DFT-PBE run on Ti₈Al₄CN₃ (space group P2/m), +3% biaxial (001) strain at constant perpendicular cell length finished: energy relative to the unstrained cell = 24.67 meV/atom, mean in-plane stress, positive in tension = 9.366 GPa
DFT-r2SCAN run on SrAl2SnO6 (space group R32) finished: density = 5.686 g/cm³, mean distance to the nearest neighbour = 1.961 Å, lattice constant a = 5.259 Å, lattice constant c = 13.03 Å, mean distance from the Sn site to its 3 nearest neighbours = 2.040 Å
DFT-PBE run on cubic double perovskite Sr₂MgWO₆ finished: density = 6.251 g/cm³, mean distance to the nearest neighbour = 2.122 Å, lattice constant a = 7.986 Å, mean distance from the W site to its 6 nearest neighbours = 1.929 Å
DFT-r2SCAN run on Gd₂Au₂GaBi (space group P6̄m2) finished: density of states at the Fermi level = 0.478 states/eV per atom, spin polarisation near the Fermi level = 19.90 %, largest spin moment on one atom = 7.221 μB
DFT-PBEsol run on NbMn₂Al (space group Fm3̄m), +1% biaxial (001) strain at constant perpendicular cell length finished: net magnetic moment = 0.50 μB per atom
DFT-r2SCAN run on Cs₂PtC₂ (space group P3̄m1), biaxially strained by -2.25% in the (101̄0) plane finished: energy relative to the unstrained cell = 14.46 meV/atom, mean in-plane stress, positive in tension = -3.382 GPa
DFT-PBEsol run on ordered In₀.₅Al₀.₅P (space group P3m1) finished: calculated smallest direct gap = 1.555 eV [measured: In0.5Al0.5P (alloy, F-43m): smallest direct gap 2.61 eV (film, 6e+17 carriers per cm³, p-type cladding layer in laser structure, photoreflectance)]
DFT-PBEsol run on Pb2CaMoO6 (space group Fm-3m) finished: formation energy = -1.89 eV per atom
PET-MAD-S 1.6 (machine-learned potential) run on ordered Hf₀.₇₅Ti₀.₂₅C (space group P4/mmm) finished: lowest optical phonon at the zone centre (negative if imaginary) = 102.0 cm⁻¹
DFT-PBEsol run on AgNiPI (space group R3m) finished: volume = 19.9 Å³ per atom
PET-OMat-S+D3(BJ) (machine-learned potential) run on ordered CdTe₀.₂₅Se₀.₅S₀.₂₅ (space group P4̄2m) finished: elastic constant C44 = 19.69 GPa, Poisson's ratio (Hill average) = 0.375, longitudinal speed of sound in a polycrystal = 3.475 km/s, transverse speed of sound in a polycrystal = 1.554 km/s, elastic Debye temperature = 169.5 K
DFT-PBEsol run on RuO2 (space group P42/mnm) (remark: without LO-TO splitting) finished: highest zone-center phonon frequency = 716 cm⁻¹ [measured: highest zone-centre phonon 716 cm⁻¹ (rutile, single crystal, B2g, highest of Raman-active modes only, Raman scattering)]
PBE+rVV10L run on KScHf₂O₆ (space group P4/mmm) finished: volume = 13.3 Å³ per atom
rev-vdW-DF2 run on ZrPtS₄ (space group P2/m) finished: hole mass (harmonic mean over directions) = 0.513 m_e
MACE-MPA-0 (machine-learned potential) run on ScCu₂AlO₄ (space group C2/m) finished: bulk modulus = 149 GPa
DFT-PBE run on InI₃O₉ (space group P6₃) finished: density = 4.759 g/cm³, mean distance to the nearest neighbour = 1.858 Å, lattice constant a = 9.670 Å, lattice constant c = 5.511 Å, mean distance from the In site to its 6 nearest neighbours = 2.186 Å [measured: a = 9.541, c = 5.266 Å (293 K, diffraction)]
DFT-PBE run on TaMoN2 (space group P-6m2), at 6 GPa finished: density of states within about 0.2 eV of the Fermi level = 0.394 states/eV per atom
vdW-DF-cx run on Ga4PAs2Sb (space group Amm2) (remark: doubtful: it includes the strain energy of another functional's geometry) finished: formation energy = -0.25 eV per atom
DFT (LDA) run on Sr₂HfSnO₆ (space group C2/m) finished: formation energy = -3.35 eV per atom
DFT-PBE run on ordered ScIn₀.₅Al₀.₅O₃ (space group R3), R3 ordering, 46% unlike pairs finished: energy relative to the R3 order with 54% unlike pairs = 9.108 meV/atom
DFT-r2SCAN run on CdP₂ (space group I4₁22), +3% [110]/[001] shear strain finished: mean electron effective mass = 0.31 electron masses
WC run on LaCuOS (space group P4/nmm), +3% uniaxial strain along [110] finished: energy relative to the unstrained cell = 5.399 meV/atom, uniaxial stress, positive in tension = 3.491 GPa
PBE+D3(BJ) run on SrHg₂SnO₅ (space group P3m1) finished: volume = 14.1 Å³ per atom
DFT-PBEsol run on ordered Sc₀.₅In₀.₅N (space group R3̄m), under 6 GPa finished: lattice constant a = 3.219 Å, lattice constant c = 15.39 Å, density = 6.775 g/cm³, mean distance to the nearest neighbour = 2.239 Å, shortest distance from N to its first shell of neighbours = 2.220 Å, longest distance from N to its first shell of neighbours = 2.297 Å